First-principles data

crystal & space group & observed & method & calculated energy band gap [eV] \\
\hline
Rb6SnI8 & R-3 & - & DD-r2SCANH with spin-orbit coupling & 4.72 \\
trigonal ZnThN2 (zinc thorium nitride) & P3m1, #156 & - & HSE06 & 2.66 \\
pyrochlore silver antimonate & - & band gap 2.3 eV (powder, spectroscopic ellipsometry) & HSE06 & 2.11 \\
tetragonal CaCu2O2 (calcium copper oxide) & I41/amd, #141 & - & HSE06 & 2.75 \\
Mg2GaNbO6 & R3 & - & DD-r2SCANH with spin-orbit coupling & 6.29 \\
Sb2O3Cl3 & R32 & - & r2SCAN+rVV10 & 0.00 \\
rhombohedral AlCl3 (aluminum chloride) & R-3c, #167 & - & HSE06 & 4.69 \\
Ga2TaNb3O12 & Cmmm & - & HSE06 & 1.30 \\
scheelite calcium tungstate & - & - & r2SCAN0 & 6.95 \\
YMg4Zr4 & I4/mmm & - & r2SCAN & 0.00 \\
orthorhombic CuSbTe2 (copper antimony ditelluride) & Pnma, #62 & - & HSE06+D3 & 0.79 \\
orthorhombic LaTcO5 (lanthanum technetium oxide) & Cmcm, #63 & - & HSE06 & 2.96 \\